{"formula": "CuCo₃Nb₂", "sg": "R3̄m", "case": "neutral Co antisite on the Nb site, calculated in a cell of 24 atoms", "xc": "DFT-r2SCAN", "remark": "doubtful: the cells may be in different spin or electronic states, so their differences needn't come from the stated change", "density of states within about 0.4 eV of the Fermi level [states/eV per atom]": 0.907, "net spin moment of the cell [μB]": 22.92}
{"formula": "Heusler NbCo2Al", "sg": "Fm-3m", "xc": "DFT-r2SCAN", "density of states within about 0.4 eV of the Fermi level [states/eV per atom]": 0.250, "spin polarisation near the Fermi level [%]": 89.24, "largest spin moment on one atom [μB]": 1.187, "observed": "ordered moment 0.67 μB (for Co)"}
{"formula": "beta1-Cu3Al", "sg": "Fm-3m", "case": "Ge substituting for Al, 1 in 8", "xc": "OFR2", "density of states within about 0.4 eV of the Fermi level [states/eV per atom]": 0.275}
{"formula": "In₅IrZr", "sg": "P4/mmm", "case": "neutral Zr antisite on the In site (12-fold site), calculated in a cell of 28 atoms", "xc": "DFT-r2SCAN", "density of states within about 0.4 eV of the Fermi level [states/eV per atom]": 0.433}
{"formula": "PdSr₂(001)", "sg": "Pnma", "case": "9.6 Å thick", "xc": "DFT-HSE06", "density of states within about 0.4 eV of the Fermi level [states/eV per atom]": 0.554}
{"formula": "ordered Fe₂CoSn₀.₅Si₀.₅", "sg": "P4̄m2", "xc": "HSE03", "density of states within about 0.4 eV of the Fermi level [states/eV per atom]": 0.353, "spin polarisation near the Fermi level [%]": -25.16, "largest spin moment on one atom [μB]": 3.181}
{"formula": "ZrSrN₂", "sg": "Imma", "xc": "r2SCAN-L", "density of states within about 0.4 eV of the Fermi level [states/eV per atom]": 0.198}
{"formula": "CaLa2CoBi", "sg": "P4/mmm", "case": "neutral La vacancy, 30-atom cell", "xc": "DFT-r2SCAN", "density of states within about 0.4 eV of the Fermi level [states/eV per atom]": 0.546}
{"formula": "Au₃BaSi", "sg": "C2/m", "case": "neutral Ba antisite on the Au site (8-fold site), calculated in a cell of 30 atoms", "xc": "DFT-r2SCAN", "density of states within about 0.4 eV of the Fermi level [states/eV per atom]": 0.395}
{"formula": "Mn₆N", "sg": "C2/m", "case": "neutral interstitial N, calculated in a cell of 28 atoms", "xc": "DFT (LDA)", "density of states within about 0.4 eV of the Fermi level [states/eV per atom]": 1.190}
{"formula": "BiMg₆SbN", "sg": "F4̄3m", "xc": "LAK", "density of states within about 0.4 eV of the Fermi level [states/eV per atom]": 0.377, "energy of mixing from Mg6Bi2N and Mg6Sb2N in the Fm-3m structure [meV/atom]": 4.823}
{"formula": "Heusler Fe₂MnSi", "case": "Cr replacing Si, 1-in-8 replacement", "xc": "DFT-PBEsol", "density of states within about 0.4 eV of the Fermi level [states/eV per atom]": 0.897, "spin polarisation near the Fermi level [%]": 72.88, "net spin moment of the cell [μB]": 25.75, "largest spin moment on one atom [μB]": 2.520}
{"formula": "Pd₄Sr₂GeAs₃", "sg": "C222", "case": "Na replacing Sr, 1-in-6 replacement", "xc": "DFT-r2SCAN", "density of states within about 0.4 eV of the Fermi level [states/eV per atom]": 0.490}
{"formula": "NiPdPt₂Fe₆", "sg": "P4mm", "case": "Ru replacing Fe (site 1 of 6), x_Ru = 16.7%", "xc": "HSEsol", "density of states within about 0.4 eV of the Fermi level [states/eV per atom]": 0.371, "spin polarisation near the Fermi level [%]": -18.66, "net spin moment of the cell [μB]": 17.71, "largest spin moment on one atom [μB]": 3.486}
{"formula": "Ta (tantalum)", "sg": "Im3̄m", "case": "substitutional Cr, 1-in-32 replacement", "xc": "DFT-HSE06", "density of states within about 0.4 eV of the Fermi level [states/eV per atom]": 0.992}
{"formula": "ScHfN", "sg": "P3m1", "xc": "r2SCAN-L", "density of states within about 0.4 eV of the Fermi level [states/eV per atom]": 0.701}
{"formula": "Ga₃Cu₂Sc₃", "sg": "Cmcm", "case": "Lu replacing Sc (next to 4 Cu, 7 Ga and 4 Sc), 1-in-18 replacement", "xc": "r2SCAN+SOC", "density of states within about 0.4 eV of the Fermi level [states/eV per atom]": 0.558}
{"formula": "V₃Ti₅C₄", "sg": "Cm", "case": "neutral C-site vacancy (site 1 of 4), calculated in a cell of 36 atoms", "xc": "DFT-PBEsol", "density of states within about 0.4 eV of the Fermi level [states/eV per atom]": 0.760}
{"formula": "CoTiSi", "sg": "P6̄2m", "case": "Mn replacing Ti, x_Mn = 11.1%", "xc": "MS-PBEl", "density of states within about 0.4 eV of the Fermi level [states/eV per atom]": 0.603, "spin polarisation near the Fermi level [%]": 3.48, "net spin moment of the cell [μB]": 3.699, "largest spin moment on one atom [μB]": 2.943}
{"formula": "BaRhIrSn2", "sg": "I-4m2", "xc": "DFT-HSE06", "density of states within about 0.4 eV of the Fermi level [states/eV per atom]": 0.292}
{"formula": "Au₂Cr", "sg": "I4/mmm", "xc": "DFT-r2SCAN", "density of states within about 0.4 eV of the Fermi level [states/eV per atom]": 0.488, "largest spin moment on one atom [μB]": 3.790}
{"formula": "Ni₄RuSi₁₀", "sg": "R3̄m", "xc": "DFT-PBEsol", "density of states within about 0.4 eV of the Fermi level [states/eV per atom]": 0.274}
{"formula": "Al₃Ga₂N₃P₂", "sg": "R3m", "xc": "DFT-HSE06", "density of states within about 0.4 eV of the Fermi level [states/eV per atom]": 0.034}
{"formula": "Y2IrNi3", "sg": "R-3m", "case": "neutral Ni-on-Y antisite, 24-atom cell", "xc": "DFT-HSE06", "density of states within about 0.4 eV of the Fermi level [states/eV per atom]": 0.608}